Calculated properties

| Crystal | Space group | Case | lab value | Functional | Remark | Result |
|---|---|---|---|---|---|---|
| D022 VAl3 | - | - | - | GGA-PBE | doubtful | density of states within about 0.2 eV of the Fermi level 0.210 states/eV per atom |
| BaB6 | Pm-3m | Cs(Ba) center, 1 out of 4 | - | r²SCAN | - | theoretical gap between filled and empty levels 0.000 eV |
| Sc2TiSiO7 | Cm | - | - | LAK | doubtful | hole mass (harmonic mean over directions) 4.746 m_e |
| C | - | B(C) center in a sheet, 5.56% B substitution | - | HSE03 | - | theoretical gap between filled and empty levels 0.000 eV |
| wurtzite AlSb | - | (10-10) slab, slab thickness = 15.0 Å | AlSb (phase not stated): ionisation energy = 5.22 eV (photothreshold) | GGA-PBEsol | - | ionization potential 4.84 eV |
| SiO2 | I4/mcm | Sb(Si) center, 1 out of 8 | undoped SiO2 (amorphous, fused silica): band gap = 9.0 eV (298 K) | PBE+D3(BJ) | - | theoretical widest gap near the Fermi level 2.821 eV; theoretical gap between filled and empty levels 0.297 eV |
| Ta | - | (111) film, about 13 Å thick | - | GGA-PBEsol | - | work function 3.86 eV |
| Na2CdPb | F-43m | (110) slab, slab thickness = 8.0 Å | - | GGA-PBE | - | work function 3.03 eV |
| 1T-PtSe2 | P-3m1 | - | - | GGA-PBE | doubtful: the average over energy may be far from the value at the Fermi level itself, and can even change the other way | density of states within about 0.4 eV of the Fermi level 0.266 states/eV per atom |
| RuNiSi2 | P21 | (001) surface, 13.7 Å film | - | LDA | doubtful: it includes the strain energy of another functional's geometry | surface energy 2.24 J/m2 |
| Ti4CN3 | R-3m | V(N)× center (site 1 of 2), 32-atom cell, μi = μi(pure element) | - | SevenNet-0 (machine-learned potential) | - | formation energy 2.80 eV |
| geikielite (MgTiO3) | - | (0001) slab, slab thickness = 18.5 Å | - | GGA-PBEsol | - | ionization potential 5.94 eV |
| Al3Ga3As4Sb2 | Cm | (010) slab, slab thickness = 18.8 Å | - | GGA-PBE | - | electron affinity 4.05 eV |
| beta-Li3Sb | - | V(Sb)× center, 32-atom host supercell | - | GGA-PBE | doubtful: the moment doesn't fit the electron count, so bands are partly filled on this k-mesh | net spin moment of the cell 0.852 μB; largest spin moment on one atom 0.011 μB |
| rutile GeO2 | - | - | band gap = 4.68 eV (rutile, 10 K, optical absorption) | HSE06@PBE | - | theoretical band gap 3.32 eV |
| GaAl2Sb2As | Imm2 | (100) surface, 10.7 Å film | - | r²SCAN+D3(BJ) | - | theoretical smallest direct gap 1.308 eV |
| Ti3PtSi4 | Pm | - | - | GGA-PBE | - | density of states within about 0.4 eV of the Fermi level 0.621 states/eV per atom |
| wurtzite InN | P6_3mc | (10-10) slab, slab thickness = 6.1 Å | - | r²SCAN | - | ionization potential 5.30 eV |
| SnGe2N4 | P2_1/m | - | - | r²SCAN | - | lattice constant a 8.271 Å; lattice constant b 3.191 Å; lattice constant c 8.345 Å; density 5.522 g/cm³; mean distance to the nearest neighbour 1.864 Å; β of the conventional cell 119.1 ° |
| Al2CoCu | P4/mmm | (110) slab, slab thickness = 8.0 Å | - | GGA-PBE | - | work function 4.70 eV |
| Rb2KCrF6 | Fm-3m | - | - | GGA-PBE | - | largest spin moment on one atom 2.388 μB |
| NbMn | - | (010) film, approximately 11 Å thick, {110} in cubic notation, with vanadium replacing the outermost manganese | - | GGA-PBE | - | mean distance to the nearest neighbour 2.584 Å; height between the outermost atoms 9.213 Å; distance from a replaced site to the nearest atom of the rest of the film 2.567 Å |
| L12 AuCu3 | Pm-3m | - | formation enthalpy = -29 kJ/mol, or -0.074 eV/atom (320 K) | GGA-PBE | doubtful: it includes the strain energy of another functional's geometry | formation energy -0.01 eV/atom |
| ullmannite-type NiSbSe | - | (001) slab, slab thickness = 9.0 Å | - | WC | - | work function 4.54 eV |